DFT results

We ran DFT-HSE06 on Rb2Sn3O7 in Pnma and found that its computed bandgap is 3.4 eV. We ran DFT-r2SCAN on the (103) surface of BaCu2In5 in Immm and found that its surface energy γ is 0.6 J/m^2. When the (11-20) surface of VTiO3 in R-3 is calculated with DFT-r2SCAN, the r2SCAN energy change on adsorption of N2 without dissociation is -0.74 eV. We ran DFT-r2SCAN on the (111) surface of Co3Ti2Zr in P4/mmm and found that its electron work function is 3.6 eV. When the (111) surface of CuZr4P in P4/mcc is calculated with DFT-r2SCAN, the surface energy γ is 1.8 J/m^2. When ζ-Zn13Co is calculated with DFT-r2SCAN, the bulk elastic modulus is 103 GPa. We ran DFT-r2SCAN on Pt5Fe2 in C2/c and found that its magnetic moment per atom is 1.2 Bohr magnetons per atom. When PdHo5Sb2 in Pnma is calculated with r2SCAN+rVV10, the volume per atom is 26 Å³/atom. When Al8Cr4La in I4/mmm is calculated with DFT-r2SCAN, the elongation of the crystal's equilibrium form is 1.02, the flatness of the Wulff construction is 1, the proportion of the equilibrium particle surface occupied by the dominant facet type is 30 %, the mean specific surface energy of the Wulff polyhedron is 1.52 J/m^2, the energy of formation of a 5 nm nanocrystal is -0.094 eV/atom and the particle sphericity from the Wulff construction is 0.96. We ran DFT-HSE06 on Pr2Si2O7 in P21/c (remark: 4f moments left out) and found that its magnetic moment per atom is 0.0 Bohr magnetons per atom. We ran DFT-r2SCAN on the (130) surface of Ti4BeN2 in Cmcm and found that its electron work function is 3.8 eV. When RuPS in P21/c is calculated with r2SCAN+rVV10, the E_f is -0.7 eV/atom. We ran DFT-r2SCAN on the (110) surface of Fe5Al8 in I-43m and found that its r2SCAN energy change on adsorption of NH3 without dissociation is -0.76 eV. We ran DFT-PBEsol on Al2Ir3Ti3 in R3m and found that its theoretical density is 11.21 g/cc, its decomposition energy ΔEd (compound minus competing phases) is 46 meV per atom and its Fermi-level density of states is 0.32 per eV per atom. When Co3Sc2Si in P63/mmc is calculated with r2SCAN+rVV10, the volume per atom is 14 Å³/atom. In the lab, it shows a volume of 13.96 Å³/atom (diffraction). We ran r2SCAN, harmonic on MoZrN2 in P63/mmc and found that its softest optical mode frequency at the Γ point (r2SCAN, negative for an unstable mode) is 91 1/cm, its highest Γ-point phonon frequency without LO-TO splitting (r2SCAN) is 596 1/cm, its ω_min at cell-doubling q-points (r2SCAN, negative if imaginary) is 53 1/cm, its frequency of the most unstable phonon mode from r2SCAN (negative, or 0 if all modes are stable) is 0 1/cm, its ω_max (r2SCAN) is 637 1/cm and its first moment of the normalized r2SCAN phonon density of states is 349 1/cm.